DFT results

- PbCdSe₂ [R3m]: LDA atomic volume 28.5 A^3/atom
- TaNbAsP [Imm2]: r2SCAN-L atomic volume 16.8 A^3/atom
- Ba₂Pt₂Zn [Immm]: PBEsol atomic volume 24.8 A^3/atom
- CdZn₂HgSeTe₃ [Cm], under biaxial strain of -1% in the (001) plane: Stillinger-Weber (force field) atomic volume 29.2 A^3/atom
- Cs₂CaH₂F₂ [I4/mmm]: r2SCAN+D3(BJ) atomic volume 22.2 A^3/atom
- ordered Mg₀.₇₅Zn₀.₂₅O [I4/mmm]: r2SCAN atomic volume 9.4 A^3/atom
- NaScSTe [Cc]: PBEsol (remark: doubtful: it relaxed to a cell whose proportions differ from the given one's by over 8%) atomic volume 24.9 A^3/atom
- Ba2LaRuO6 [R-3], -1.5% biaxial strain in the (0001) plane: HISS (remark: not the ground state) atomic volume 15.2 A^3/atom; vs measured: unstrained Ba2LaRuO6 (P-1): volume 15.59 Å³/atom (diffraction)
- Ca3AuAl3Si2 [P-62m]: PBEsol atomic volume 19.8 A^3/atom
- In₂AlGaSe₄ [I4̄2m]: HSE06 atomic volume 26.2 A^3/atom
- Li5InO4 [C2/m]: PBEsol atomic volume 10.6 A^3/atom
- Ag2ZnGeSe4 [I-42m]: HSE12s atomic volume 25.2 A^3/atom
- Mn₂B₂Si [Cmmm]: PBEsol atomic volume 8.3 A^3/atom
- YScPdPt [Amm2]: PET-OMat-S (machine-learned potential) atomic volume 20.7 A^3/atom
- Y₃BiS₄Se₂ [Pm]: HSE06+D3(BJ) atomic volume 25.3 A^3/atom
- Tl₃TaTe₄ [I4̄3m]: PET-OMat-S (machine-learned potential) atomic volume 37.8 A^3/atom
- Ca₆Mg₃CdAl₂ [I4mm]: r2SCAN+SOC atomic volume 28.6 A^3/atom
- Ba2ZrTiN4 [P4mm], -1.2% biaxial strain in the (001) plane: MACE-MPA-0 (machine-learned potential) atomic volume 17.4 A^3/atom
- aluminum diboride [P6/mmm]: LDA atomic volume 8.2 A^3/atom
- K₂ScInCl₆ [R3̄]: r2SCAN atomic volume 30.9 A^3/atom
- Sr₂AuAs [Fm3̄m]: LDA atomic volume 25.4 A^3/atom
- Au₃InSnBi [R3]: PBEsol atomic volume 22.7 A^3/atom
- LaYHgZn [F4̄3m]: PBEsol atomic volume 25.3 A^3/atom
- Te₂Se [R3m]: HSE06+D3(BJ) atomic volume 28.3 A^3/atom
- Be₂Zn₃Se₄Te [R3m]: PBEsol+U atomic volume 20.8 A^3/atom
- SnSi5 [Imm2], -1.5% uniaxial strain along [001]: r2SCAN atomic volume 22.0 A^3/atom
- PdIn2 [Fm-3m]: MACE-MPA-0 (machine-learned potential) atomic volume 22.6 A^3/atom
- Sr2CaF6 [Immm]: r2SCAN+D3(BJ)-ATM atomic volume 15.1 A^3/atom
- Ti₂PtRe [P4/mmm]: MACE-MPA-0 (machine-learned potential) atomic volume 15.2 A^3/atom
- FeNi₄ [I4/m]: HISS (remark: doubtful: it relaxed to a cell whose proportions differ from the given one's by over 8%) atomic volume 11.8 A^3/atom
- CsAuF6 [R-3]: vdW-DF-C09 atomic volume 15.7 A^3/atom
- MgLaCu2 [Fm-3m], +1.2% biaxial strain in the (111) plane: optB88-vdW atomic volume 19.8 A^3/atom